With HSE06+D3, we obtain for orthorhombic scandium oxychloride (ScOCl) in Pmmn (remark: doubtful) a directional harmonic mean hole mass ⟨1/mh*⟩⁻¹ of 0.915 m0.

With HSE06, we obtain for monoclinic Na3LiH4Se4 in P2 a calculated electronic band gap of 3.7 eV.

Calculations on orthorhombic FeCoPt2O6 in Cmmm with vdW-DF yield a mean density of states in a window of roughly ±0.4 eV centred on EF of 0.500 states/eV per atom, a spin polarisation in the vicinity of the Fermi level of -78.57 % and a max. atomic spin moment ms of 3.784 μ_B.

With HSE06, we obtain for trigonal K3ZrTa2O9 in P-3m1 a mean density of states in a window of roughly ±0.4 eV centred on EF of 0.347 states/eV per atom.

With r²SCAN, we obtain for a neutral Sr interstitial in SrRh2O6 in P-31m (27-atom cell) a maximum change in position of a host atom of 0.297 Å.

With PBEsol, we obtain for C substituting for N in Ba3CrN3 in P63/m (1 in 12) a mean density of states in a window of roughly ±0.4 eV centred on EF of 0.187 states/eV per atom, a spin polarisation in the vicinity of the Fermi level of -7.46 %, a M_tot per cell of 1.035 μ_B and a max. atomic spin moment ms of 0.037 μ_B.

Calculations on hexagonal Zr3Hf3Ge2P in P-62m with LDA (remark: doubtful: it includes the strain energy of another functional's geometry) yield a formation enthalpy of -0.9 eV per atom.

Measurements on Cu3Ge (Pmmn) find a = 4.2 Å (on the paper's own axes). With r²SCAN, we obtain for epsilon1-copper germanide in Pmmn a unit cell dimension a of 4.171 Å, a lattice parameter b of 5.243 Å, a lattice parameter c of 4.530 Å, a density ρ of 8.825 g/cm^3, an average nearest-neighbor distance ⟨dNN⟩ of 2.567 Å and a mean bond length at the Ge site for 12-fold coordination of 2.598 Å.

With MACE-MPA-0 (machine-learned potential), we obtain for the (11-20) surface of PdNiIn2Bi in P3m1 (4.5 Å film) a specific surface energy of 0.5 J m-2.

Calculations on Nb6Mn7 in R-3m with PBEsol yield a unit cell dimension a of 4.812 Å, a lattice parameter c of 26.58 Å, a density ρ of 8.803 g/cm^3, an average nearest-neighbor distance ⟨dNN⟩ of 2.526 Å and a minimum atomic pair distance r_min of 2.375 Å.

With LDA, we obtain for S at the F position (S_F) (site 4 of 5) in monoclinic NaZr2VF11 in C2/m (sublattice concentration 1/22) (remark: doubtful: it includes the strain energy of another functional's geometry) a substitutional energy of 3.3 eV.

Calculations on a neutral vacancy on the Ta sublattice (V_Ta) (site 2 of 2) in orthorhombic TaWMoP3 in Pmm2 (supercell size: 48 atoms) with r2SCAN+SOC yield a mean density of states in a window of roughly ±0.4 eV centred on EF of 0.369 states/eV per atom.

Calculations on a neutral S self-interstitial (S_i) in trigonal titanium(III) sulfide (Ti2S3) in P-31c (in the titanium-rich limit, using a cell of 40 atoms) with HSE06 (remark: doubtful: it includes the strain energy of another functional's geometry) yield an energy of formation of 5.3 eV.

Calculations on the (001) facet of orthorhombic HfCrP in Pnma (3.7 Å slab) with rMS-RPBEl yield a mean density of states in a window of roughly ±0.2 eV centred on EF of 0.773 states/eV per atom, a spin polarisation in the vicinity of the Fermi level of -13.13 % and a max. atomic spin moment ms of 0.730 μ_B.

Calculations on a (10-10) slab of Mg2Eu (ca. 11 Å thick, outermost europium exchanged for strontium) with BEEF-vdW yield a net magnetization of 1.3 μB/atom.

Calculations on monoclinic SrMg6La5 in C2/m with HSE06 yield a mean density of states in a window of roughly ±0.4 eV centred on EF of 0.863 states/eV per atom.

Calculations on cubic BaRa3Te4 in Pm-3m with PBEsol yield a volume per atom of 45 A^3/atom.

With r²SCAN, we obtain for the (10-10) facet of hexagonal niobium (Nb) in P6_3/mmc (14.1 Å slab) an average nearest-neighbor distance ⟨dNN⟩ of 2.757 Å, a slab thickness d between the centres of the outermost atoms of 12.78 Å and a minimum atomic pair distance r_min of 2.436 Å.

Calculations on As at the Ti position (As_Ti) in MoSi2-type Ti2Pd (sublattice concentration 1/18) with r2SCAN+SOC yield a mean density of states in a window of roughly ±0.4 eV centred on EF of 0.745 states/eV per atom.

With r²SCAN, we obtain for Cd at the Au position (Cd_Au) in tetragonal Be12Au in I4/mmm (sublattice concentration 1/4) a unit cell dimension a of 7.354 Å, a lattice parameter c of 4.272 Å, a mean dopant-site bond length (CN = 20) of 2.746 Å and a per-atom volume change ΔV/V0 of 1.106 %.

Calculations on Fe substituting for Pt (next to 8 Al and 2 Cu) in RuPt2CuAl8 in P422 (1 in 8) with HSE06 (remark: doubtful: the cells may differ in a second way, such as a distortion that only some of them made, so their differences needn't come from the stated change) yield a mean density of states in a window of roughly ±0.4 eV centred on EF of 0.291 states/eV per atom.

With PBEsol, we obtain for the (100) facet of tetragonal V7Rh in I4/mmm (10.4 Å slab) a work function of 4.7 eV.

Calculations on PtAuAg2 in C2/m with PET-MAD-S 1.6 (machine-learned potential) yield a formation enthalpy of 0.0 eV per atom.

Calculations on Ni at the Co position (Ni_Co) in tetragonal Mn2CoAl in P4mm (sublattice concentration 1/8) with PET-OMat-S (machine-learned potential) yield a substitutional energy of -0.1 eV.